Computed values

Within r2SCAN+rVV10, perovskite CaTiO3 with 1 Mg_Ti and 2 Ta_Ti substitutions in 8 formula units (lowest-energy configuration found, zero stress, space group P1, pseudocubic axes with a ≤ b ≤ c) (remark: not checked against measurements) is found to have a cell length a of 3.830 Å, a length of lattice vector b of 3.842 Å, a c-axis lattice constant of 3.856 Å, a formula-unit volume of 56.75 Å^3, a ⟨B–X–B⟩ angle (B = octahedral cation, X = bridging anion) of 152.4 deg and a largest deviation of α, β or γ from 90° of 1.3 deg.

Within DFT-PBEsol, (K, Ta) co-doped Ruddlesden-Popper Sr2TiO4 (2 K on Sr sites and 2 Ta on Ti sites per 4 formula units) (lowest arrangement found, stress-free, space group Cm, the ideal Ruddlesden-Popper cell's axes a ≤ b) (remark: not checked against measurements; its symmetry isn't settled) is found to have a cell length a of 3.928 Å, a length of lattice vector b of 3.928 Å, a c-axis lattice constant of 12.729 Å, a formula-unit volume of 98.22 Å^3, a ⟨B–X–B⟩ angle (B = octahedral cation, X = bridging anion) of 174.4 deg and a largest deviation of α, β or γ from 90° of 0.1 deg.

Within r2SCAN+rVV10, an anatase cell of 24 TiO2 units in which aluminum replaces 2 of the titanium atoms and 1 oxygen atom is missing (lowest-energy configuration found, relaxed to zero stress, space group P2/m, parent anatase axes with a ≤ b) (remark: not checked against measurements) is found to have a cell length a of 3.741 Å, a length of lattice vector b of 3.800 Å, a c-axis lattice constant of 9.575 Å, a formula-unit volume of 34.03 Å^3 and a largest deviation of α, β or γ from 90° of 0.3 deg.

Ti-substituted Pca2₁ Hf0.5Zr0.5O2, 3.12% of cation sites (relaxed lattice parameters and positions (zero stress), one Zr16Hf15TiO64 SQS, no configurational averaging) was studied in r2SCAN+rVV10 (remark: not checked against measurements), where its a-axis lattice parameter equals 5.247 Å, its unit-cell dimension along the b axis equals 5.029 Å and its c-axis lattice parameter equals 5.057 Å.

ZB GaN containing 25% magnesium and 12.5% niobium (cation basis) (relaxed lattice parameters and positions (zero stress), one Ga30Mg12Nb6N48 SQS, no configurational averaging) was studied in DFT (LDA) (remark: not checked against measurements), where its a-axis lattice parameter equals 4.551 Å.

the polar Pca2₁ phase of Hf0.5Zr0.5O2 with 3.12 cat.% Mg and 3.12 cat.% W (relaxed lattice parameters and positions (zero stress), one Hf15Zr15MgWO64 SQS, no configurational averaging) was studied in DFT (LDA) (remark: not checked against measurements), where its a-axis lattice parameter equals 5.190 Å, its unit-cell dimension along the b axis equals 4.988 Å and its c-axis lattice parameter equals 5.009 Å.

Within r2SCAN+rVV10, ZnO, layered hexagonal, buckling suppressed by constraint, Ca dopant on 50% of cation sites (relaxed lattice parameters and positions (zero stress), one Zn24Ca24O48 SQS, no configurational averaging) (remark: not checked against measurements) is found to have an a-axis lattice parameter of 3.673 Å and a c-axis lattice parameter of 4.654 Å.

Al0.67Sc0.33N, layered hexagonal, buckling suppressed by constraint, Y dopant on 8.33% of cation sites (in-plane cell vectors of the wurtzite phase's (0001) plane scaled by +2% biaxial strain, one special quasi-random Al28Sc16Y4N48 cell) was studied in DFT (r2SCAN) (remark: not checked against measurements), where its a-axis lattice parameter equals 3.395 Å and its c-axis lattice parameter equals 4.497 Å.

Ruddlesden-Popper Sr2TiO4 with 1 Ti replaced by Hf per 4 formula units (unstressed P4/m phase, ideal Ruddlesden-Popper setting with a ≤ b) was studied in DFT (LDA) (remark: not checked against measurements), where its cell length a equals 3.868 Å, its length of lattice vector b equals 3.868 Å, its c-axis lattice constant equals 12.530 Å, its formula-unit volume equals 93.74 Å^3 and its ⟨B–X–B⟩ angle (B = octahedral cation, X = bridging anion) equals 170.8 deg.

Ga-substituted Al0.75Sc0.25N in the zinc blende structure, with a Ga cation site fraction of 33.3% (relaxed lattice parameters and positions (zero stress), one Al20Ga16Sc12N48 SQS, no configurational averaging) was studied in DFT (LDA), where its a-axis lattice parameter equals 4.495 Å.

B19 WIr (b is the shortest and c the longest lattice vector) was studied in DFT-PBEsol, where its a-axis length equals 4.441 Å, its length of lattice vector b equals 2.757 Å and its c-axis lattice parameter equals 4.807 Å. Experiment gives it a = 4.452, b = 2.76, c = 4.811 Å (on the paper's own axes).

wurtzite Al0.67Sc0.33N with Ga on 16.7% of the cation sites ((0001) film at +3% biaxial strain, one quasi-random Al24Sc16Ga8N48 cell) was studied in DFT-PBEsol (remark: not checked against measurements), where its a-axis lattice parameter equals 3.372 Å and its c-axis lattice parameter equals 4.813 Å.

Within DFT (r2SCAN), SrPt3Al2 [P6/mmm, No. 191] (remark: the lattice has imaginary phonons at 295 K in one or more functionals) is found to have an a-axis length of 5.6931 Å and a c-axis lattice parameter of 3.8987 Å. Measurements on SrPt3Al2 (P6/mmm) find a = 5.663, c = 3.894 Å (293 K, diffraction).

the perovskite compound BaTiO3 (orthorhombic Amm2 film, (110) epitaxy, isotropic in-plane strain -2%, pseudocubic b ≥ a) was studied in DFT-PBEsol (remark: not checked against measurements), where its cell length a equals 3.978 Å, its length of lattice vector b equals 3.978 Å, its c-axis lattice constant equals 3.910 Å, its formula-unit volume equals 61.83 Å^3, its ⟨B–X–B⟩ angle (B = octahedral cation, X = bridging anion) equals 173.3 deg and its largest deviation of α, β or γ from 90° equals 1.9 deg.

Within DFT (r2SCAN), Rb2Au3Tl [Pmma, No. 51] (axes labelled in order of increasing length, a to c) is found to have an a-axis length of 5.720 Å, a length of lattice vector b of 6.834 Å and a c-axis lattice parameter of 9.122 Å. In the lab, it shows a = 5.66, b = 6.741, c = 9.044 Å (293 K, diffraction, on the paper's own axes).

polar orthorhombic (Pca21) HfO2 with Y on 12.5% of the cation sites and compensating vacancies on 3.12% of the O sites, with the dopants filling adjacent cation planes in turn, normal to the polar phase's c axis (stress-free, Hf28Y4O62 cell) was studied in DFT (r2SCAN) (remark: not checked against measurements; a more distorted form of the stress-free polar phase is lower), where its a-axis lattice parameter equals 5.249 Å, its unit-cell dimension along the b axis equals 5.078 Å and its c-axis lattice parameter equals 5.111 Å.

Within DFT (r2SCAN), AlN, layered hexagonal, buckling suppressed by constraint, B dopant on 4.17% of cation sites (in-plane cell vectors of the wurtzite phase's (0001) plane scaled by +2% biaxial strain, one special quasi-random Al46B2N48 cell) (remark: not checked against measurements) is found to have an a-axis lattice parameter of 3.148 Å and a c-axis lattice parameter of 4.376 Å.

Within DFT (LDA), wurtzite Al0.75Sc0.25N with B on 2.08% of the cation sites (stress-free, one quasi-random Al35Sc12BN48 cell) (remark: not checked against measurements) is found to have an a-axis lattice parameter of 3.194 Å and a c-axis lattice parameter of 4.917 Å.

RP-phase Ba3Sn2O7 (unstressed I4/mmm phase, ideal Ruddlesden-Popper setting with a ≤ b) was studied in DFT-PBEsol, where its cell length a equals 4.140 Å, its length of lattice vector b equals 4.140 Å, its c-axis lattice constant equals 21.391 Å and its formula-unit volume equals 183.35 Å^3.

Within DFT (r2SCAN), Ba-doped polar orthorhombic Hf0.5Zr0.5O2 (Pca2₁) with Ba on 3.12% of cation sites and charge-compensating vacancies on 1.56% of O sites ((111) film, εxx = εyy = -3%, single SQS cell (Zr16Hf15BaO63)) (remark: not checked against measurements) is found to have an a-axis lattice parameter of 5.216 Å, a unit-cell dimension along the b axis of 5.005 Å and a c-axis lattice parameter of 5.054 Å.

the polar Pca2₁ phase of ZrO2 with 6.25 cat.% La and 6.25 cat.% Nb ((001) film, εxx = εyy = 0%, single SQS cell (Zr28La2Nb2O64)) was studied in r2SCAN+rVV10 (remark: not checked against measurements), where its a-axis lattice parameter equals 5.293 Å, its unit-cell dimension along the b axis equals 5.097 Å and its c-axis lattice parameter equals 5.117 Å.

GaN, layered hexagonal, buckling suppressed by constraint, Sc dopant on 33.3% of cation sites (in-plane cell vectors of the wurtzite phase's (0001) plane scaled by 0% biaxial strain, one special quasi-random Ga32Sc16N48 cell) was studied in DFT-PBEsol (remark: not checked against measurements), where its a-axis lattice parameter equals 3.299 Å and its c-axis lattice parameter equals 4.822 Å.

a rutile cell of 8 TiO2 formula units with 2 Ti replaced with Ca and 2 O atoms removed (lowest arrangement found, stress-free, space group Amm2, the ideal rutile cell's axes a ≤ b) was studied in DFT (LDA) (remark: not checked against measurements; the rutile cell is probably only metastable; the rutile cell is partly reconstructed; its symmetry isn't settled), where its cell length a equals 4.709 Å, its length of lattice vector b equals 4.709 Å, its c-axis lattice constant equals 3.180 Å, its formula-unit volume equals 34.76 Å^3 and its largest deviation of α, β or γ from 90° equals 9.6 deg.

Within DFT (r2SCAN), L10 PdZn [P4/mmm, No. 123] is found to have an a-axis length of 2.884 Å and a c-axis lattice parameter of 3.349 Å. Experimentally, it has a = 2.899, c = 3.346 Å (diffraction).

the perovskite compound LaAlO3 (biaxially strained (001) film, ε = 0%, space group P-1, pseudo-cubic frame with a ≤ b) was studied in DFT-PBEsol (remark: not checked against measurements; its symmetry isn't settled), where its cell length a equals 3.779 Å, its length of lattice vector b equals 3.779 Å, its c-axis lattice constant equals 3.783 Å, its formula-unit volume equals 54.03 Å^3, its ⟨B–X–B⟩ angle (B = octahedral cation, X = bridging anion) equals 168.2 deg and its largest deviation of α, β or γ from 90° equals 0.2 deg.

Within DFT (LDA), GaN, layered hexagonal, buckling suppressed by constraint, Sc dopant on 16.7% of cation sites (relaxed lattice parameters and positions (zero stress), one Ga40Sc8N48 SQS, no configurational averaging) is found to have an a-axis lattice parameter of 3.352 Å and a c-axis lattice parameter of 4.563 Å.

Within DFT (LDA), (Zn, Si)-codoped GaN in the rocksalt structure (4.17% and 4.17% of cation sites, respectively) (relaxed lattice parameters and positions (zero stress), one Ga44Zn2Si2N48 SQS, no configurational averaging) (remark: not checked against measurements) is found to have an a-axis lattice parameter of 4.176 Å.

zinc blende GaN with Sc on 50% of the cation sites (stress-free, one quasi-random Ga24Sc24N48 cell) was studied in DFT-PBEsol, where its a-axis lattice parameter equals 4.672 Å.

Within DFT-PBEsol, a perovskite BaTiO3 supercell of 8 formula units with 1 Ba vacancy and 1 O vacancy (lowest-energy configuration found, zero stress, space group Cm, pseudocubic axes with a ≤ b ≤ c) (remark: not checked against measurements) is found to have a cell length a of 3.938 Å, a length of lattice vector b of 3.938 Å, a c-axis lattice constant of 4.070 Å, a formula-unit volume of 63.11 Å^3, a ⟨B–X–B⟩ angle (B = octahedral cation, X = bridging anion) of 170.2 deg and a largest deviation of α, β or γ from 90° of 0.2 deg.

Ca-Si co-doped h-BN-like Al0.67Sc0.33N (4.17% Ca, 4.17% Si of cation sites), constrained to be planar (relaxed lattice parameters and positions (zero stress), one Al28Sc16Si2Ca2N48 SQS, no configurational averaging) was studied in DFT-PBEsol (remark: not checked against measurements), where its a-axis lattice parameter equals 3.467 Å and its c-axis lattice parameter equals 4.268 Å.

Within DFT (r2SCAN), LuRu2Si2 [I4/mmm, No. 139] is found to have an a-axis length of 4.139 Å and a c-axis lattice parameter of 9.406 Å. In experiments on LuRu2Si2 (I4/mmm), a = 4.131, c = 9.411 Å (diffraction).

Lu-doped wurtzite GaN with Lu on 50% of cation sites (relaxed lattice parameters and positions (zero stress), one Ga24Lu24N48 SQS, no configurational averaging) was studied in r2SCAN+rVV10 (remark: not checked against measurements), where its a-axis lattice parameter equals 3.471 Å and its c-axis lattice parameter equals 5.215 Å.